formula & space group & method & volume [Å³ per atom] & lab value \\
\hline
monoclinic CoMn2F6 & P2/m & r2SCAN+U & 12.6 & - \\
orthorhombic BaAg2SnS4 & I222 & r2SCAN+rVV10 & 24.7 & volume 24.78 Å³/atom (diffraction) \\
trigonal SrNi2F6 & P-31m & r2SCAN+rVV10 & 13.6 & - \\
monoclinic CsCoS2 & C2/c & DFT (r2SCAN) & 29.0 & - \\
Hg3(AsO4)I & Cc & HSE06+D3 & 17.6 & - \\
rhombohedral Ra2BiTaO6 & R-3m & hybrid DFT (HSE06) & 16.5 & - \\
CaHfO3 & R32 & DFT (r2SCAN) & 13.3 & - \\
cubic ReP & P213 & DFT (PBE) & 14.4 & - \\